First-principles data

Crystal & Symmetry & Theory & Result & measured \\
\hline
B2 PdCu & Pm-3m & DFT (PBEsol) & Poisson's ratio (Hill average) 0.369 & - \\
MgAgAs-type LuAuSn & - & DFT (PBEsol) & Poisson's ratio (Hill average) 0.289; longitudinal speed of sound in a polycrystal 3.715 km/s; transverse speed of sound in a polycrystal 2.022 km/s; elastic Debye temperature 234.5 K & - \\
α-tantalum metal & - & PET-OMAD-S (machine-learned potential) & Poisson's ratio (Hill average) 0.431; longitudinal speed of sound in a polycrystal 3.528 km/s; transverse speed of sound in a polycrystal 1.230 km/s; elastic Debye temperature 159.9 K & Poisson's ratio = 0.35 (bcc, soft annealed), longitudinal speed of sound = 4.146 km/s (bcc, zero-pressure term of linear pressure relation), transverse speed of sound = 2.03 km/s, Debye temperature = 240 K (compiled low-temperature limit) \\
Ca3AsCl3 & Pm-3m & DFT (PBEsol) & Poisson's ratio (Hill average) 0.229; longitudinal speed of sound in a polycrystal 5.330 km/s; transverse speed of sound in a polycrystal 3.159 km/s; elastic Debye temperature 350.1 K & - \\